Computed values

DFT-PBE predicts that RbKNb2O6 (space group Amm2) has a formation energy per atom of -2.58 eV per atom. In experiments on Ag2Te (P21/c), the volume is 22.61 Å³/atom (diffraction). PET-OMat-S (machine-learned potential) predicts that beta-Ag2Te (space group P21/c) has a volume of 23.5 A^3/atom. As measured, TaAl (phase not stated) has a formation enthalpy of -19.2 kcal/mol (298 K). DFT-PBE gives cubic TaAl (space group Pm-3m) (remark: doubtful: it includes the strain energy of another functional's geometry) a formation energy per atom of 0.09 eV per atom. DFT-PBE gives trigonal TaSiC2 (space group P3m1) a lattice constant a of 3.217 Å, a lattice constant c of 16.66 Å, a density of 7.776 g/cm^3, an avg. NN distance rNN of 1.969 Å, a minimum first-shell distance around Si of 1.925 Å and a longest Si bond length in the first coordination shell of 1.972 Å. GLLB-SC predicts that ZrSiC2 (space group Cm) has a reciprocal of the direction-averaged inverse hole effective mass of 1.854 m0. DFT (LDA) gives orthorhombic ScInN2 (space group Pmn21) (+0.8% strain applied along the [001] axis) a theoretical E_gap of 1.48 eV. As measured, PbHfO3 (perovskite, Pbam) has a band gap of 3.4 eV (optical measurement). DFT-HSE06 predicts that tetragonal lead hafnate (PbHfO3) (space group P4mm) has a theoretical E_gap of 3.24 eV. GFN1-xTB (tight binding) gives 4H-germanium carbide (space group P63mc) a volume of 12.4 A^3/atom. DFT (LDA) gives Pb2ScNbO6 (space group Pmm2) (remark: doubtful) a reciprocal of the direction-averaged inverse hole effective mass of 0.514 m0. WC predicts that a nanosheet of molybdenum trioxide (MoO3) (biaxially strained in plane by +1%) has a strain-induced change in total energy of 1.914 meV/atom and an avg. in-plane σ2D (tension > 0) of 1.732 N/m. DFT-PBE gives trigonal Cu2SnF6 (space group P-31m) a lowest optical-branch frequency at the BZ center (negative for an imaginary mode) of 74.47 cm⁻¹. DFT-PBEsol gives trigonal Ga2AlSb3 (space group P3m1) a Debye temperature from elastic constants of 263.6 K. In the lab, KSnSb (P63mc) shows a volume of 35.89 Å³/atom (diffraction). PET-OMAD-S (machine-learned potential) gives hexagonal KSnSb (space group P63mc) a volume of 35.6 A^3/atom. DFT-PBEsol predicts that Ag5AuSn2 (space group Amm2) has a volume of 18.2 A^3/atom. DFT-PBEsol gives BaSrTi2O6 (space group P4/mmm) (-1.6% uniaxial strain along [110]) a volume of 12.1 A^3/atom. DFT-r2SCAN gives orthorhombic Ba2Cr2O5 (space group Pbam) a maximum spin magnetic moment on a single atom of 2.770 μB.